DFT results

double perovskite cesium sodium yttrium chloride, Se atom occupying a Cl lattice site (Se(Cl)), 1 out of 24 by HISS (remark: doubtful: the run may have ended in a false, metastable or unconverged electronic or spin state) -> calculated width of the largest electronic gap close to E_F 4.510 eV, calculated E_LUMO − E_HOMO 0.000 eV
SiBiTe3, 2D sheet by LDA -> calculated width of the largest electronic gap close to E_F 1.275 eV, calculated E_LUMO − E_HOMO 1.275 eV
CdZn6S7 in R3m, P substituting for S (site 4 of 7), 1 in 21 by HSE -> calculated width of the largest electronic gap close to E_F 2.618 eV, calculated E_LUMO − E_HOMO 0.000 eV
LaCuCdAs2 in P3m1, no. 156, Zn atom occupying a Cu lattice site (Zn(Cu)), 1 out of 6 by r2SCAN-L -> calculated width of the largest electronic gap close to E_F 0.235 eV, calculated E_LUMO − E_HOMO 0.000 eV
ScAuOSe in P2_1, no. 4, neutral Se-on-Au antisite defect (Se(Au)) (2-fold site), 32 atoms per supercell by DD-RSH-CAM -> calculated width of the largest electronic gap close to E_F 1.155 eV, calculated E_LUMO − E_HOMO 0.575 eV, largest local magnetic moment (spin contribution) 0.223 μ_B
KLiMnCl6 in P312, no. 149, neutral O interstitial defect (O(i)), 27 atoms per supercell by HSE -> calculated width of the largest electronic gap close to E_F 1.257 eV, calculated E_LUMO − E_HOMO 0.000 eV, total magnetization of the cell 11 μ_B, largest local magnetic moment (spin contribution) 3.231 μ_B
kurgantaite SrCaH2B5O10Cl by r2SCAN+D4 -> calculated width of the largest electronic gap close to E_F 6.075 eV, calculated E_LUMO − E_HOMO 6.075 eV
ordered Mg0.5Hg0.25Zn0.25S in R3m, no. 160, Se atom occupying a S lattice site (Se(S)) (next to 4 Mg), 25% Se doping by GGA-PBEsol -> calculated width of the largest electronic gap close to E_F 1.036 eV, calculated E_LUMO − E_HOMO 1.036 eV
InBiO4 in P2/c, no. 13 by MVS -> calculated width of the largest electronic gap close to E_F 1.447 eV, calculated E_LUMO − E_HOMO 0.764 eV
LiCuIn2Se4 in I-42m, no. 121, neutral In-site vacancy (V(In)), 32 atoms per supercell by DD-PBE0 (remark: doubtful: the moment doesn't fit the electron count, so bands are partly filled on this k-mesh) -> calculated width of the largest electronic gap close to E_F 0.747 eV, calculated E_LUMO − E_HOMO 0.000 eV, total magnetization of the cell 1.25 μ_B, largest local magnetic moment (spin contribution) 0.148 μ_B [expt.: undoped LiCuIn2Se4 (alloy, I-42d): band gap = 1.5 eV]
zinc-blende beryllium telluride, Br atom occupying a Te lattice site (Br(Te)), 1 out of 27 by HSE -> calculated width of the largest electronic gap close to E_F 2.531 eV, calculated E_LUMO − E_HOMO 0.000 eV [expt.: undoped BeTe (F-43m): band gap = 2.8 eV (indirect)]
β-InSe in P63/mmc, Co substituting for Se, 6.25% Co by r2SCAN+rVV10 -> calculated width of the largest electronic gap close to E_F 0.502 eV, calculated E_LUMO − E_HOMO 0.000 eV [expt.: undoped InSe (P63/mmc): band gap = 1.34 eV (12 K, photoluminescence)]
CuGaBr4 in I-4 by DD-r2SCANH -> calculated width of the largest electronic gap close to E_F 4.880 eV, calculated E_LUMO − E_HOMO 4.880 eV
Cs3GaF6 in R-3, no. 148, S atom occupying a F lattice site (S(F)), 1 out of 24 by HSE -> calculated width of the largest electronic gap close to E_F 3.425 eV, calculated E_LUMO − E_HOMO 2.053 eV, total magnetization of the cell 1 μ_B, largest local magnetic moment (spin contribution) 0.653 μ_B
CsK2CoO2 in I4/mmm, no. 139 by HISS -> calculated width of the largest electronic gap close to E_F 2.979 eV, calculated E_LUMO − E_HOMO 2.979 eV, largest local magnetic moment (spin contribution) 1.849 μ_B
SrCaS2O8 in P-3m1 by r²SCAN -> calculated width of the largest electronic gap close to E_F 5.950 eV, calculated E_LUMO − E_HOMO 5.950 eV